NaLaCoWO6 (space group P21/m)
functional: r2SCAN
maximum local spin moment: 2.632 μ_B

AsGa$_{2}$InN$_{2}$ (space group P3m1, trigonal), neutral As$_{\mathrm{In}}$ defect (site 1 of 2), periodic cell with 48 atoms
functional: rMS-RPBEl
maximum local spin moment: 0.000 μ_B

FeRbS$_{2}$ (space group Immm, orthorhombic)
functional: r2SCAN
maximum local spin moment: 3.320 μ_B
experiment: FeRbS2 (C2/c): ordered moment = 1.8 μB (powder, for Fe, neutron diffraction)

Cs2LiCrBr6 (space group P-3m1), (10-10) surface, 12.9 Å film
functional: r2SCAN
maximum local spin moment: 3.035 μ_B